First-principles data

Task: estimate the r²SCAN result for LaPdBi in F-43m.
Answer: calculated minimum direct energy gap 0.56 eV and calculated energy gap including spin-orbit interaction 0.17 eV
When it is measured, the band gap is 0.05 eV (polycrystal, Arrhenius slope of high-temperature resistivity).

Q: What does r2SCAN+rVV10 give for orthorhombic RbBiCo₂O₆ in No. 63 (no spin)?
A: The volume per atom is 15.4 A^3/atom.

Q: What does HSE06 give for NaAg(CN)2 in C2/c?
A: The E_form is 0.04 eV/atom.

Task: estimate the r2SCAN+U result for orthorhombic Li₂NiFe₂O₅ in No. 63.
Answer: highest magnetic moment on any atom 3.92 Bohr magnetons, saturation magnetization 0.00 T and FM stabilisation energy against the most favourable competing order -173 meV per magnetic atom

Q: What does r²SCAN give for Ba3Cr2S6 in R-3m?
A: The magnetic moment per atom is 0.00 μB per atom.

Task: estimate the r²SCAN result for Gd2Rh3Ga in R-3m.
Answer: highest magnetic moment on any atom 7.07 Bohr magnetons, saturation magnetization 1.54 T, absolute spin polarisation at the Fermi level 10 % and FM stabilisation energy against the most favourable competing order 5 meV per magnetic atom
Experiment gives it an ordered moment of 7 μB (polycrystal, for Gd, 3 K, VSM saturation magnetisation at 80 kOe).

Q: What does r²SCAN give for rhombohedral GdLuAsS in No. 160?
A: The D_calc is 8.14 g/cm3, the atomization energy per atom is 5.52 eV/atom and the electronic density of states at the Fermi level N(E_F) is 0.31 per eV per atom.

Q: What does r2SCANh give for CuPSe in C2/c?
A: The volume per atom is 19.7 A^3/atom.

Task: estimate the r2SCANh result for wurtzite GaN.
Answer: E_form -0.68 eV/atom
Experiment gives it a formation enthalpy of -37.7 kcal/mol (standard heat of formation extracted from N2 equilibrium pressure curve, equilibrium N2 pressure).

Task: estimate the r2SCAN+U+rVV10 result for Mn4AsCl5 in P2/m.
Answer: highest magnetic moment on any atom 4.42 Bohr magnetons, saturation magnetization 0.00 T and FM stabilisation energy against the most favourable competing order -44 meV per magnetic atom

Q: What does r²SCAN give for trigonal Na₁₃Ca₂U₂P₃ in No. 164?
A: The calculated energy band gap is 0.00 eV.

Q: What does r²SCAN give for FeAl3O6 in Pm?
A: The magnetic moment per atom is 0.00 μB per atom.